Calculated properties

With GGA-PBEsol, we obtain for BeZn$_{4}$Se$_{3}$Te$_{2}$ in No. 44 (-0.5% uniaxial strain parallel to [010]) a volume of 23 Å³ per atom.
With rVV10, we obtain for Ta$_{2}$Te in No. 129 a volume of 22 Å³ per atom.
Calculations on Zn$_{5}$S$_{2}$SeTe$_{2}$ in No. 160 (+1.5% strain along [1-100], no Poisson relaxation) with r²SCAN yield an energy relative to the unstrained cell of 1.650 meV/atom and a uniaxial stress, positive in tension of 1.467 GPa.
Calculations on Na$_{2}$AgCl$_{3}$ in No. 71 with r²SCAN (remark: without LO-TO splitting) yield a highest zone-center phonon of 196 cm⁻¹.
With MS-B86bl, we obtain for t-ZrO$_{2}$ (-2% uniaxial strain parallel to [001]) a volume of 11 Å³ per atom. In experiments on unstrained ZrO2 (P42/nmc), the volume is 11.16 Å³/atom (diffraction).
Calculations on YScAlN3 in P3m1 (-1% uniaxial strain along [0001]) with GGA-PBEsol yield a lowest optical phonon at the zone centre (negative if imaginary) of 151.2 cm⁻¹, a mean lattice thermal conductivity at 300 K of 8.832 W/(m K), a lattice thermal conductivity across the c axis at 300 K of 9.100 W/(m K), a lattice thermal conductivity along the c axis at 300 K of 8.296 W/(m K) and a mean lattice thermal conductivity at 300 K with a single isotope of each element of 8.833 W/(m K).
With GGA-PBEsol, we obtain for In$_{4}$AlNSb$_{4}$ in No. 160 a lowest optical phonon at the zone centre (negative if imaginary) of -214.1 cm⁻¹.
With LDA, we obtain for Ba3SiSeS3O in R3m an energy of mixing from Ba3SiS4O and Ba3SiSe4O in the R3m structure of -1.977 meV/atom.
With r2SCAN+rVV10, we obtain for HfZrS2Te2 in P-3m1 (+1.5% biaxial strain in the (0001) plane) (remark: doubtful) an energy relative to the unstrained cell of 4.532 meV/atom.
Calculations on Ti3InN in Pm-3m (+3% uniaxial strain along [001]) with SG4 (remark: without LO-TO splitting) yield a highest zone-center phonon of 624 cm⁻¹.
With r²SCAN, we obtain for Sc$_{2}$HfPt$_{3}$ in No. 71 a formation energy of -1.3 eV per atom.
Calculations on Ti4Co7Ni in P2/m (at 20 GPa) with GGA-PBEsol yield a lowest optical phonon at the zone centre (negative if imaginary) of -64.18 cm⁻¹.